Calculated properties

Calculations on GeCPb₆ (Cm) with r2SCAN yield a density of states N(E) averaged over approximately E_F ± 0.2 eV of 0.415 states/eV per atom.

With PBEsol, we obtain for CaCu5-type Co₅Gd a density of states N(E) averaged over approximately E_F ± 0.2 eV of 1.633 states/eV per atom, a spin polarisation in the vicinity of the Fermi level of -74.73 % and a largest local spin magnetic moment μ_spin of 6.649 μ_B.

With MACE-MPA-0 (machine-learned potential), we obtain for CaZrP2 (R-3m) a wavenumber of the lowest-lying optical phonon at the Brillouin zone centre (negative if imaginary) of 135.1 cm⁻¹.

With HSEsol, we obtain for In₃BAs₃Bi (Amm2) a calculated band-gap energy of 0.00 eV.

Calculations on Zr4CN3 (Pm-3m) (-3% biaxial strain in the (001) plane) with PET-MAD-S 1.6 (machine-learned potential) yield a strain energy of 41.62 meV atom⁻¹ and a mean in-plane stress σ_∥ (positive = tensile) of -19.64 GPa.

With PBE+U, we obtain for BiNi₂NaO₄ (P4/nmm) a largest local spin magnetic moment μ_spin of 1.740 μ_B.

With r2SCAN, we obtain for Pb3S2Se (I4/mmm) a ΔH_f of -0.68 eV atom⁻¹.

Calculations on ordered Cd₀.₂₅Zn₀.₇₅S (P3m1) with PBEsol yield a wavenumber of the lowest-lying optical phonon at the Brillouin zone centre (negative if imaginary) of 41.34 cm⁻¹.

Calculations on B1 aluminum nitride with PBE yield a total energy per atom referenced to the wurtzite (B4) structure of 161.5 meV atom⁻¹.

Calculations on AgSb₂Au (Cmmm) with PBE yield a density of states N(E) averaged over approximately E_F ± 0.2 eV of 0.399 states/eV per atom and an avg. Fermi velocity v_F of 11.71 10⁵ m/s.

With HSE06@PBE, we obtain for SnBi4Te7 (P-3m1) (+3.6% biaxial strain in the (0001) plane) (remark: doubtful: the step to a band edge, which was taken from another method's bands, may not hold here) a calculated lowest direct bandgap of 0.329 eV.

Calculations on PdS (P63mc) with MACE-MPA-0 (machine-learned potential) (remark: doubtful: it relaxed to a cell whose proportions differ from the given one's by over 8%) yield an average volume per atom of 20.7 Å³/atom. In experiments on PdS (P42/m), the volume is 17.07 Å³/atom (diffraction).

With LDA, we obtain for VTaO4 (Cmmm) (-0.5% biaxial strain in the (100) plane) a calculated band-gap energy of 0.00 eV.

With GFN1-xTB (tight binding), we obtain for Ge₇Si₅ (P3m1) an average volume per atom of 23.3 Å³/atom.

With MACE-MPA-0 (machine-learned potential), we obtain for WCd₂C₂ (Imm2) (remark: doubtful: it relaxed to a cell whose proportions differ from the given one's by over 8%) an average volume per atom of 18.5 Å³/atom.

Calculations on BVC₂ (P3m1) with PBEsol yield a ΔH_f of 0.46 eV atom⁻¹.